DFT results

| Formula | Symmetry | Case | observed | Functional | Remark | Result |
|---|---|---|---|---|---|---|
| ordered CoAl0.75Ga0.25Ge | I4mm | - | - | PBEsol+SOC | - | density of states within about 0.4 eV of the Fermi level 0.475 states/eV per atom; largest spin moment on one atom 0.485 μB; largest orbital moment on one atom, in size 0.025 μB |
| Mn2OsAl3 | P4/mmm | - | - | MACE-MPA-0 (machine-learned potential) | - | shear modulus (Hill average) 70.04 GPa; Young's modulus (Hill average) 176.1 GPa; elastic constant C11 167.9 GPa; elastic constant C12 109.0 GPa; elastic constant C13 94.73 GPa; elastic constant C33 158.4 GPa |
| copper germanium telluride | Imm2 | uniaxial strain ε = -2.25% along [001] | - | DFT (r2SCAN) | - | volume 26.7 Å³/atom |
| NaInHfF6 | P312 | - | - | DFT (PBEsol) | without LO-TO splitting | top optical phonon 568 cm-1 |
| MgZrFe4 | F-43m | - | - | DFT (r2SCAN) | - | lowest optical phonon at the zone centre (negative if imaginary) 124.7 cm⁻¹ |
| ordered Mg0.5Zn0.5Se0.75S0.25 | C2 | - | - | DFT (PBEsol) | - | volume 23.3 Å³/atom |
| LiCaCO3F | P-6m2 | - | - | TASK | - | mean electron mass 1.59 m_e |
| Ti4RhPd | P4/mmm | biaxially strained by -1% in the (001) plane | - | hybrid DFT (HSE06) | - | calculated band gap 0.00 eV |
| Sc2S2Se | Immm | uniaxial strain ε = -1% along [001] | - | DFT (r2SCAN) | - | calculated smallest direct gap 1.903 eV |
| LaRh2Zn3 | P6/mmm | - | - | DFT (PBEsol) | - | volume 17.0 Å³/atom |
| Sc2CH2 | P-3m1 | biaxially strained by +1% in the (0001) plane | - | PET-OMat-S (machine-learned potential) | without LO-TO splitting | top optical phonon 1117 cm-1 |
| VPd | P4/nmm | - | - | PET-OMat-S (machine-learned potential) | - | volume 14.4 Å³/atom |
| WMoRuCu | Pmm2 | - | - | DFT (r2SCAN) | - | phonon-limited resistivity at 300 K 33.5 μΩ cm |
| Al3BN2Sb2 | Cm | - | - | DFT (r2SCAN) | - | lowest optical phonon at the zone centre (negative if imaginary) 81.46 cm⁻¹ |
| MgCd2Se3 | Cmc21 | -2% biaxial strain in the (001) plane | - | PET-OMAD-S (machine-learned potential) | - | volume 26.9 Å³/atom |
| cadmium diarsenide | I4122 | uniaxial strain ε = +0.8% along [001] | - | DFT (r2SCAN) | - | lowest optical phonon at the zone centre (negative if imaginary) 51.65 cm⁻¹ |
| Li3YP2 | P-3m1 | - | - | DFT (PBEsol) | without LO-TO splitting | top optical phonon 489 cm-1 |
| TiReS2Te2 | P3m1 | - | - | HSE06+D3(BJ) | - | calculated band gap 0.00 eV |
| BaPdZn2Si | I4mm | - | - | vdW-DF3-opt2 | - | lowest optical phonon at the zone centre (negative if imaginary) 77.06 cm⁻¹ |
| ordered Mg0.5Cd0.25Zn0.25O | I-42m | - | - | hybrid DFT (HSE06) | - | calculated smallest direct gap 2.989 eV |
| In2Ga5Sb7 | I-4m2 | - | - | PET-OMAD-S (machine-learned potential) | - | elastic constant C44 31.00 GPa; Poisson's ratio (Hill average) 0.279; Vickers hardness (empirical estimate) 3.561 GPa; longitudinal speed of sound in a polycrystal 3.702 km/s; transverse speed of sound in a polycrystal 2.048 km/s; elastic Debye temperature 218.2 K |
| Li2TlGaTe4 | I-4 | +1% uniaxial strain along [001] | - | hybrid DFT (HSE06) | - | calculated smallest direct gap 1.739 eV |
| BaTaBiO6 | P312 | - | - | DFT (PBEsol) | - | bulk modulus 81 GPa |
| ordered Zr2In0.5Al0.5 | P-6m2 | - | - | TM | - | density of states within about 0.2 eV of the Fermi level 1.007 states/eV per atom |
| CuO | F-43m | -2.4% uniaxial strain along [110] | unstrained CuO (monoclinic (tenorite), C2/c): highest zone-centre phonon = 625 cm⁻¹ (powder, 300 K, Raman spectroscopy) | MACE-MPA-0 (machine-learned potential) | without LO-TO splitting | top optical phonon 315 cm-1 |
| ordered ZnS0.5Se0.5 | P3m1 | biaxially strained by -0.5% in the (0001) plane | - | DFT (r2SCAN) | - | volume 21.0 Å³/atom |
| Na2SrS2 | P-3m1 | at the lattice parameters of Na2BaS2 | - | hybrid DFT (HSE06) | - | calculated band gap 3.57 eV |
| ZrSn2S4Se2 | Cm | - | - | r2SCAN+rVV10 | - | lattice constant a 13.68 Å; lattice constant b 3.719 Å; lattice constant c 8.970 Å; density 4.646 g/cm³; mean distance to the nearest neighbour 2.579 Å; β of the conventional cell 105.5 ° |
| NaAg4Cl5 | I4/mmm | uniaxial strain ε = -0.75% along [001] | - | DFT (r2SCAN) | - | energy relative to the unstrained cell 0.175 meV/atom; uniaxial stress, positive in tension -0.351 GPa |
| ordered Mg0.4Hg0.6S0.8Se0.2 | R3m | - | - | DFT (r2SCAN) | - | mean electron mass 0.09 m_e |
| aluminum antimonate | Cmmm | - | - | DFT (r2SCAN) | - | highest zone-centre vibration of the computed cell 814.7 cm⁻¹ |
| SrZnGa | P63/mmc | - | - | DFT (PBEsol) | - | resistivity times mean free path, ρλ (along c) 9.863 10⁻¹⁶ Ω m² |